DFT results

r²SCAN predicts that lithium barium phosphate (P31c, #159) has a calculated density of 4.03 g/cm^3, a formation energy ΔEcp relative to the most competing phases of 7 meV per atom and a cohesive energy Ec of 5.55 eV atom⁻¹.

Experiment gives Bi2Te3 (R-3m) a smallest direct gap of 0.18 eV. PBE predicts that bismuth telluride (C2/m, #12) has a calculated direct band gap of 0.37 eV.

r²SCAN predicts that Ga3IrEu (I4mm, #107) has a heat of formation of -0.6 eV atom⁻¹.

PBE predicts that Cs6EuTe4 (P-43m) has a calculated electronic band gap of 0.2 eV.

HSE06 predicts that cesium hexabromotantalate(V) (F-43m, #216) has a calculated electronic band gap of 2.9 eV.

PBE gives Ti7Sb (Im-3m, #229) a calculated density of 5.39 g/cm^3, a formation energy ΔEcp relative to the most competing phases of 95 meV per atom, a cohesive energy Ec of 5.05 eV atom⁻¹ and a density of states at the Fermi level of 1.97 per eV per atom.

r2SCAN+U predicts that MoWNiO7 (R3, #146) (remark: the magnetic order is undecided) has a net magnetic moment μ of 0.2 μB per atom.

r²SCAN gives InZr6Sc3 (P21/m, #11) a calculated density of 5.66 g/cm^3, a formation energy ΔEcp relative to the most competing phases of 22 meV per atom, a cohesive energy Ec of 5.00 eV atom⁻¹ and a density of states at the Fermi level of 0.69 per eV per atom.

r2SCAN+U predicts that Li2V(PO4)F2 (C2) has a heat of formation of -2.8 eV atom⁻¹.

r²SCAN predicts that Ag15Mn2O3 (P-3m1, #164) has a net magnetic moment μ of 0.0 μB per atom.

r2SCAN+U+rVV10 predicts that FeCdI4 (I-4, #82) has a heat of formation of -0.5 eV atom⁻¹.

PBE gives ZnNi2Sm2 (Immm, #71) (remark: 4f moments left out) a net magnetic moment μ of 0.0 μB per atom.

Experiment gives TlF (Pma2) a volume of 21.63 Å³/atom (diffraction). r2SCAN+rVV10 gives thallium fluoride (P-43m, #215) an atomic volume of 21 Å^3/atom.

PBE gives Pt4Pd3Rh (I4/mmm, #139) a net magnetic moment μ of 0.0 μB per atom.

PBE gives VMgO2 (R-3m, #166) a calculated direct band gap of 1.31 eV.

r²SCAN predicts that RuCoFeP (P4/nmm, #129) has a calculated density of 8.62 g/cm^3, a formation energy ΔEcp relative to the most competing phases of 261 meV per atom, a cohesive energy Ec of 4.93 eV atom⁻¹ and a density of states at the Fermi level of 0.37 per eV per atom.

HSE06 predicts that Bi2Mg2Sr (P-3m1, #164) has a calculated direct band gap of 1.13 eV.

PBE predicts that GaMnLa (Amm2, #38) has a heat of formation of -0.2 eV atom⁻¹.

r2SCANh gives MnAg2S2 (Cc, #9) a largest site-resolved magnetic moment of 4.25 Bohr magnetons, a Js of 0.00 T and a ferromagnetic stabilization energy relative to the lowest competing magnetic order of -60 meV per magnetic atom.

r²SCAN gives AlPt2Mn2 (I4/mmm, #139) a heat of formation of -0.7 eV atom⁻¹.

r²SCAN gives Ra(N3)2 (C2/c) a net magnetic moment μ of 0.0 μB per atom.

r2SCAN+U predicts that ULiO3 (R3c, #161) has an atomic volume of 13 Å^3/atom.

HSE06, changed by as much as spin-orbit coupling changes PBE's predicts that IrAu3I6 (P312, #149) (gap: HSE06, wavelength: 589, thickness: 500) has a calculated band gap including spin-orbit coupling of 2.10 eV.

r2SCAN+D4 gives S4P2F12 (P-1, #2) a calculated direct band gap of 2.64 eV.